{"compound": "V₂MoO₈", "space_group": "C2/m, no. 12", "system": "external pressure of 2 GPa", "method": "GGA-PBEsol", "computed band gap [eV]": 0.00}
{"compound": "Hg3Bi2S2Cl8", "space_group": "C2/m", "system": "+1.6% biaxial strain in the (100) plane", "lab value": "unstrained Hg3Bi2S2Cl8 (C2/m): band gap = 3.26 eV (optical measurement)", "method": "HSE06@PBE", "computed band gap [eV]": 3.96}
{"compound": "CrPt₅", "space_group": "Pm, no. 6", "method": "BEEF-vdW", "computed band gap [eV]": 0.00}
{"compound": "Sc3TiO", "space_group": "Pm-3m", "method": "r²SCAN", "remark": "not the ground state", "computed band gap [eV]": 0.00}
{"compound": "Si₅S₆", "space_group": "C2/m, no. 12", "system": "[100] axis strained uniaxially by +1.6%", "method": "HSE", "computed band gap [eV]": 0.00}
{"compound": "Ga₂STe₂", "space_group": "Imm2, no. 44", "system": "(100) in-plane biaxial strain of -1.5%", "method": "TASK", "computed band gap [eV]": 2.31}
{"compound": "Sc₄MnRu", "space_group": "Pmmn, no. 59", "system": "fixed Ti₄MnRu cell", "method": "GGA-PBEsol", "computed band gap [eV]": 0.00}
{"compound": "Cr3Al4", "space_group": "I4/mmm", "system": "-1.6% biaxial strain in the (001) plane", "method": "SCAN", "computed band gap [eV]": 0.00}
{"compound": "high-pressure clinoenstatite (MgSiO3)", "space_group": "C2/c", "lab value": "MgSiO3 (enstatite, Pbca): band gap = 8.8 eV (300 K, normal-incidence specular reflectance)", "method": "mBEEF", "computed band gap [eV]": 5.79}
{"compound": "CaMnPH", "space_group": "P6₃mc, no. 186", "method": "r²SCAN", "remark": "not the ground state", "computed band gap [eV]": 0.00}
{"compound": "C4H4GaI3N2", "space_group": "P-1", "system": "-3.6% biaxial strain in the (010) plane", "method": "HSE06+D3(BJ)", "computed band gap [eV]": 3.21}
{"compound": "Ca₃Al₃Sn₂VO₁₄", "space_group": "P321, no. 150", "method": "r²SCAN", "computed band gap [eV]": 2.07}
{"compound": "CoRh3Bi4P4", "space_group": "P1", "system": "-3% biaxial strain in the (100) plane", "method": "WC", "computed band gap [eV]": 0.00}
{"compound": "ZrCoNi₆", "space_group": "P4/mmm, no. 123", "method": "HISS", "computed band gap [eV]": 0.00}
{"compound": "TiSiO₄", "space_group": "F4̄3m, no. 216", "method": "HSE", "computed band gap [eV]": 5.95}
{"compound": "CoRuCuAl₂", "space_group": "P4mm, no. 99", "method": "WC", "computed band gap [eV]": 0.00}